Computed values

With rigid-ion Morse (force field), we obtain for TiSiO₄ (space group C2) a volume of 18.2 Å³/atom. With DFT (LDA), we obtain for Ru5Ir (space group P-6m2) (+0.8% uniaxial strain along [1-100]) a volume of 13.3 Å³/atom. Calculations on antifluorite K₂O (space group Fm-3m) with DFT-r2SCAN yield a volume of 21.4 Å³/atom. Measurements on K2O (Fm-3m) find a volume of 22.22 Å³/atom (diffraction). With MACE-MPA-0 (machine-learned potential), we obtain for ordered InP₀.₅As₀.₅ (space group F-43m) a volume of 28.1 Å³/atom.